First-principles data

In the lab, C13H16Ru (P-1) at ambient pressure shows a volume of 8.54 Å³/atom (100 K, diffraction). Calculations on C13H16Ru (P-1) (at 4 GPa) with r2SCAN+D3(BJ)-ATM yield a cell volume per atom of 7.1 Å3/atom. Calculations on C2H6N4Se2 (P21/c, No. 14) with rVV10 yield a hole effective mass (harmonic mean over directions) of 1.335 m₀, a VRH shear modulus G of 8.14 GPa, an E_VRH of 21.50 GPa and a Hill-averaged Poisson ratio of 0.321. With r2SCAN+rVV10, we obtain for Re2TiS4Se2 (P3m1, No. 156) (pressure: 4 GPa) a near-Fermi-level density of states (DOS, window half-width ≈ 0.2 eV) of 0.612 states/eV per atom. Calculations on AlGaSe2 (Cm) (on the lattice of AlGaTe2) with PBEsol0 yield a calculated bandgap energy of 1.58 eV. As measured, unstrained CoTi (Pm-3m) has a band gap of 0 eV (a metal, no gap). Calculations on CoTi (Pm-3m, No. 221) (+1% equibiaxial strain in (110)) with rev-vdW-DF2 yield a calculated bandgap energy of 0.00 eV. Calculations on CaSiCl6 (Fm-3m, No. 225) with PBEsol+D3 yield an electron band mass of 0.45 m₀. With DD-RSH-CAM, we obtain for C10H14O4Pt (P-1) (at 6 GPa) a calculated minimum direct band gap of 4.734 eV. Calculations on Sn4Cu2VZr (P4mm, No. 99) with DFT (PBEsol) yield a lowest optical phonon frequency at Γ (imaginary shown as negative) of 52.77 cm^-1. Calculations on LuVBiO (Pmma) with r2SCAN meta-GGA yield a density of 8.916 g/cm3, a nearest-neighbor distance averaged over all atoms of 2.324 Å, a unit-cell edge length a of 6.165 Å, a b lattice parameter of 4.062 Å, a c of 6.707 Å and a mean Bi-site bond distance (CN = 7) of 3.043 Å. Calculations on Al2In2B3N7 (Imm2, No. 44) with SevenNet-0 (machine-learned potential) yield a lowest optical phonon frequency at Γ (imaginary shown as negative) of 67.65 cm^-1. Calculations on CdI2-type SiS2 (P-3m1, No. 164) with RPA@r2SCAN yield an E − E(P6322) of -237.2 meV atom⁻¹. Calculations on MnNaCs2H6 (P-3m1, No. 164) with AM05+SOC yield a magnetic moment per atom of 0.20 μB/atom. With r2SCAN meta-GGA, we obtain for Mg2NbZr3C2 (P-3m1, No. 164) (P3m1-ordered, unlike-pair fraction 0%) a cell volume per atom of 18.4 Å3/atom. With HSE06 hybrid DFT, we obtain for ordered Mo0.375W0.625 (Im-3m, No. 229) (lattice parameters set to Nb3W5 values) a near-Fermi-level density of states (DOS, window half-width ≈ 0.2 eV) of 0.373 states/eV per atom. With HSE06 hybrid DFT, we obtain for Sr2AgLiTe2F2 (P-4m2, No. 115) a calculated bandgap energy of 2.81 eV. Calculations on TiAl2MnO6 (R3, No. 146) (+1% equibiaxial strain in (0001)) with AM05 (remark: not the ground state) yield a maximum site-projected spin moment of 4.457 Bohr magnetons. With r2SCAN meta-GGA, we obtain for NbO (Pm-3m, No. 221) (-1.5% [111] uniaxial strain) a near-Fermi-level density of states (DOS, window half-width ≈ 0.2 eV) of 0.334 states/eV per atom, a strain energy per atom of 2.890 meV atom⁻¹ and a uniaxial stress (tension positive) of -4.787 GPa. With DFT-LDA, we obtain for ScInB2N4 (P3m1, No. 156) an E_f of -0.57 eV atom⁻¹. Calculations on Ni2In-type CaH2 (P63/mmc) (started as P63/mmc) with DFT (PBEsol) yield an optical transition energy (median) of 5.024 eV. Calculations on CrCa2O3Br (P4/nmm, No. 129) with HSE06+D3(BJ) (remark: not the ground state; doubtful) yield a hole effective mass (harmonic mean over directions) of 5.135 m₀. Calculations on NbRuCoGa (F-43m) (on the lattice of NbRuCoAl) with LAK yield a near-Fermi-level density of states (DOS, window half-width ≈ 0.2 eV) of 0.395 states/eV per atom, a mean magnitude of the group velocity on the Fermi surface of 3.544 10⁵ m/s, a spin polarization ratio near the Fermi energy of 91.39 % and a maximum site-projected spin moment of 1.425 Bohr magnetons. With DFT (PBEsol), we obtain for CmO2 (Fm-3m, No. 225) a VRH shear modulus G of 64.57 GPa, an E_VRH of 174.0 GPa, a C11 of 335.0 GPa, a C12 of 117.2 GPa, a C44 of 44.87 GPa and a maximum site-projected spin moment of 6.041 Bohr magnetons. With SevenNet-l3i5 (machine-learned potential), we obtain for Ti2FeS4 (Fd-3m, No. 227) (remark: not the ground state) a bulk elastic modulus of 99 GPa. Calculations on ZnNiCoO4 (Imma, No. 74) (lattice parameters set to CoPdZnO4 values) with DFT (PBEsol) yield a magnetic moment per atom of 0.14 μB/atom.